Calculated properties

| Compound | Space group | Case | Functional | Remark | Result | measured |
|---|---|---|---|---|---|---|
| monoclinic ReMoS4 | Pm | - | PBE+D3(BJ) | - | average spacing between neighboring layers 5.999 Å | - |
| B32 TlNa (001) | - | t_film = 3.7 Å | GGA-PBEsol | - | surface energy 0.37 J/m^2 | - |
| galaxite (Al2MnO4) | - | neutral v_Al, supercell size: 28 atoms, reference: pure elements | SCAN | doubtful: it includes the strain energy of another functional's geometry | defect formation enthalpy ΔH_f 8.26 eV | - |
| alpha-NaFeO2-type BiKS2 | - | neutral Bi_K, cell size N_atoms = 28 | PBE+D3 | - | calculated largest eigenvalue gap in the neighborhood of the Fermi level 1.390 eV; calculated ε(lowest unoccupied) − ε(highest occupied) 0.000 eV | BiKS2 (R-3m): optical gap 1.55 eV (at room temperature, by diffuse reflectance, on a powder) |
| rhombohedral ordered Mg0.2Cd0.2Zn0.6S (11-20) | R3m | t_film = 7.7 Å | WC | - | calculated minimum vertical band gap 2.832 eV | - |
| monoclinic HfSiO4 (001) | P2_1/c | t_film = 10.0 Å | GGA-PBE | - | valence band maximum below the vacuum level 5.85 eV | - |
| CrNbS2Se2 | P2/m | sheet, 2 layers | rev-vdW-DF2 | - | total magnetic moment per atom 0.41 μB per atom | - |
| Fe2PtPd | Pmmm | (110) surface, 8.7 Å film | LDA | - | E_vac − E_F 5.31 eV | - |